Calculated properties

formula  symmetry  system  experiment  theory  remark  result
Cs₃CoF₆  Fm-3m  -  -  DFT (PBE)  not the ground state  mass density 4.314 g cm⁻³; mean nearest-neighbor separation 2.335 Å; cell parameter a 9.583 Å; average Co-site bond length (6 nearest neighbors) 1.954 Å
rocksalt yttrium(III) nitride  Fm-3m  -  density 5.9 g/cm³ (cubic, theoretical density), a = 4.894 Å (powder)  DFT (PBE)  -  mass density 5.824 g cm⁻³; mean nearest-neighbor separation 2.448 Å; cell parameter a 4.896 Å; average Y-site bond length (6 nearest neighbors) 2.448 Å
cubic Laves phase ZrW₂  -  biaxially strained by +1.5% in the (001) plane  unstrained ZrW2 (Cu2Mg type, Fd-3m): density 14.31 g/cm³  DFT (PBE)  -  mass density 13.43 g cm⁻³; mean nearest-neighbor separation 2.849 Å; distance from tungsten to the closest atom in its first coordination shell 2.704 Å; first-shell W bond distance (max.) 2.745 Å; lattice strain perpendicular to the (001) planes -1.546 %
SnGePb6  Amm2  -  -  DFT (PBEsol)  -  mass density 10.08 g cm⁻³; mean nearest-neighbor separation 3.084 Å; cell parameter a 5.061 Å; lattice parameter b 13.46 Å; c-axis lattice parameter 6.937 Å; average Pb-site bond length (4 nearest neighbors) 3.245 Å
YAl₅N₆  R32  -  -  DFT (PBE)  -  mass density 3.811 g cm⁻³; mean nearest-neighbor separation 1.935 Å; cell parameter a 5.927 Å; c-axis lattice parameter 13.23 Å; average Y-site bond length (5 nearest neighbors) 2.237 Å
TaCrH  Amm2  -  -  DFT (PBEsol)  -  mass density 12.45 g cm⁻³; mean nearest-neighbor separation 1.867 Å; cell parameter a 4.199 Å; lattice parameter b 3.221 Å; c-axis lattice parameter 4.615 Å; average Cr-site bond length (3 nearest neighbors) 1.716 Å
InAl₄GaN₆  P3m1  -  -  DFT-LDA  -  mass density 4.678 g cm⁻³; mean nearest-neighbor separation 1.900 Å; cell parameter a 3.160 Å; c-axis lattice parameter 15.45 Å; mean distance between the Ga site and its first-shell neighbors 1.936 Å
Ga4N3As  P3m1  -  -  DFT (PBEsol)  -  mass density 5.976 g cm⁻³; mean nearest-neighbor separation 2.011 Å; cell parameter a 3.341 Å; c-axis lattice parameter 11.38 Å; mean distance between the Ga site and its first-shell neighbors 1.999 Å